| formula | space group | system | theory | remark | result | experimental value |
|---|---|---|---|---|---|---|
| Bi3InSe3Te3 | - | sheet | GGA-PBE | - | mean NN distance 2.897 Å; thickness between the outermost atoms 7.446 Å; lattice constant a 4.241 Å; lattice parameter b 7.484 Å; average distance from the In site to its 6 nearest neighbors 3.094 Å | - |
| LuCoMnO4 | R3m | - | PET-OMat-S (machine-learned potential) | - | polycrystalline shear modulus in the Voigt-Reuss-Hill approximation 55.94 GPa; modulus of elasticity (Hill average) 149.3 GPa; c11 224.8 GPa; c12 128.3 GPa; c13 106.7 GPa; c33 219.0 GPa | - |
| Sr2ZrSnO6 | P4/mmm | - | GGA-PBE | doubtful | harmonic average of the effective mass of holes over crystal directions 1.374 m_0 | - |
| AgAu2N | P4/mmm | biaxially strained by -1% in the (001) plane | GGA-PBE | without LO-TO splitting | maximum zone-center phonon frequency (no LO-TO splitting) 512 1/cm | - |
| bismuth antimonate | P21/c | - | GGA-PBEsol | - | ρ_calc 7.448 g/cm3; mean NN distance 1.987 Å; lattice constant a 5.727 Å; lattice parameter b 8.576 Å; unit cell dimension c 7.716 Å; β (conventional cell) 111.7 degrees | - |
| InGaAl2O6 | Cm | uniaxial strain ε = +1.5% along [001] | DFT-LDA | - | energy difference ΔE with respect to the unstrained lattice 0.727 meV per atom; uniaxial stress (tension positive) 1.702 GPa | - |
| Pb4S3Se | Pm | - | GGA-PBEsol | - | average distance from the Pb site to its 4 nearest neighbors 2.965 Å | - |
| Mg3ZnO4 | C2/m | biaxially strained by +0.5% in the (001) plane | PET-OMat-S (machine-learned potential) | - | lowest ω_opt(Γ) (< 0 if imaginary) 139.0 1/cm | - |
| Mg3Na2P2S | P4/mmm | biaxially strained by -2.4% in the (001) plane | GGA-PBEsol | - | electronic density of states near the Fermi level (within about 0.2 eV) 0.185 states/eV per atom; energy difference ΔE with respect to the unstrained lattice 9.390 meV per atom; avg. in-plane stress (+ = tension) -3.368 GPa | - |
| NbZrTa2O8 | P-4m2 | - | MACE-MPA-0 (machine-learned potential) | without LO-TO splitting | maximum zone-center phonon frequency (no LO-TO splitting) 578 1/cm | - |
| TiSnS4 | Imma | +2% uniaxial strain along [100] | GGA-PBE | - | largest Ti–ligand distance in the first coordination shell 2.489 Å; mean transverse normal strain -0.446 % | - |
| In2NP | P-4m2 | - | GGA-PBE | - | bulk modulus B0 82 GPa | - |
| Fe4Co3Ni | Im-3m | uniaxial strain ε = +1% along [111] | MEAM (force field) | - | volume per atom 11.7 Å^3/atom | - |
| SnZnS2 | R3m | biaxially strained by +1.2% in the (0001) plane | HSE06@PBE | - | calculated energy band gap 1.43 eV | - |
| ScAlN2 | P4/mmm | - | DFT-LDA | - | polycrystalline shear modulus in the Voigt-Reuss-Hill approximation 187.3 GPa; modulus of elasticity (Hill average) 446.2 GPa; c11 512.6 GPa; c12 76.37 GPa; c13 138.7 GPa | - |
| Sn2SiC | R3m | 4 GPa | r²SCAN | - | electronic density of states near the Fermi level (within about 0.2 eV) 0.377 states/eV per atom; mean Fermi velocity ⟨vF⟩ 7.855 10⁵ m/s | - |
| Cu2ZrBi2 | P-3m1 | - | PET-OMAD-S (machine-learned potential) | - | polycrystalline shear modulus in the Voigt-Reuss-Hill approximation 17.88 GPa; modulus of elasticity (Hill average) 46.91 GPa; c11 112.8 GPa; c12 46.61 GPa; c13 19.40 GPa; c33 39.92 GPa | - |
| LiSn2Si4 | Amm2 | - | PBE+D2 | doubtful | electronic density of states near the Fermi level (within about 0.2 eV) 0.427 states/eV per atom | - |
| Zn3S2Se | P3m1 | 1.5 GPa | GGA-PBEsol | - | volume per atom 19.9 Å^3/atom | - |
| Fe2MnNi2 | I4mm | - | GGA-PBEsol | doubtful | formation energy per atom 0.00 eV per atom | - |
| ZrMoO4 | P21 | uniaxial strain ε = +1.5% along [001] | r2SCAN+rVV10 | - | electronic density of states near the Fermi level (within about 0.4 eV) 0.361 states/eV per atom | - |
| In4C3N | Pm-3m | - | PET-OMat-S (machine-learned potential) | without LO-TO splitting | maximum zone-center phonon frequency (no LO-TO splitting) 465 1/cm | - |
| ReWSe2Te2 | P-6m2 | - | r2SCAN+rVV10 | - | electronic density of states near the Fermi level (within about 0.2 eV) 0.375 states/eV per atom | - |
| In3GaS6 | R3 | +1.5% uniaxial strain along [11-20], other dimensions held | PET-OMAD-S+D3(BJ) (machine-learned potential) | - | energy difference ΔE with respect to the unstrained lattice 1.930 meV per atom; uniaxial stress (tension positive) 1.989 GPa | - |
| Li2AgCl3 | Immm | - | MACE-MPA-0+D3(BJ) (machine-learned potential) | - | polycrystalline shear modulus in the Voigt-Reuss-Hill approximation 17.60 GPa; modulus of elasticity (Hill average) 46.31 GPa; Hill-averaged Poisson ratio 0.316; longitudinal sound velocity vl (polycrystalline) 4.336 km s⁻¹; transverse sound velocity vt of the polycrystalline aggregate 2.251 km s⁻¹; ΘD (elastic) 285.3 K | - |
| CoGa3 | P42/mnm | uniaxial strain ε = -0.5% along [001] | GGA-PBE | - | volume per atom 15.9 Å^3/atom | unstrained CoGa3 (P42/mnm): volume 15.60 Å³/atom (diffraction) |
| Mg3Cd | Pm-3m | uniaxial strain ε = +0.8% along [001] | SCAN | - | electronic density of states near the Fermi level (within about 0.2 eV) 0.387 states/eV per atom; mean Fermi velocity ⟨vF⟩ 10.50 10⁵ m/s | - |
| AlH3 | R-3c | -2.25% biaxial strain in the (10-10) plane | GGA-PBEsol | - | static relative permittivity 12.7 | - |
| Ga3Al5As8 | P3m1 | biaxially strained by -2.4% in the (11-20) plane | rSCAN | - | calculated energy band gap 1.13 eV | - |
| Cd5HgSe6 | P-3m1 | - | GGA-PBEsol | - | lattice constant a 3.974 Å; unit cell dimension c 19.61 Å; ρ_calc 7.652 g/cm3; mean NN distance 2.813 Å; minimum distance from Se to its nearest neighbors 2.807 Å; largest Se–ligand distance in the first coordination shell 2.847 Å | - |
| GeHf2N4 | Pm | - | GGA-PBEsol | - | ρ_calc 7.815 g/cm3; mean NN distance 1.947 Å; lattice constant a 8.085 Å; lattice parameter b 3.362 Å; unit cell dimension c 8.512 Å; β (conventional cell) 116.9 degrees | - |
| Sn3Si3C2Ge4 | Pmm2 | - | GGA-PBE | doubtful: it includes the strain energy of another functional's geometry | formation energy per atom 0.42 eV per atom | - |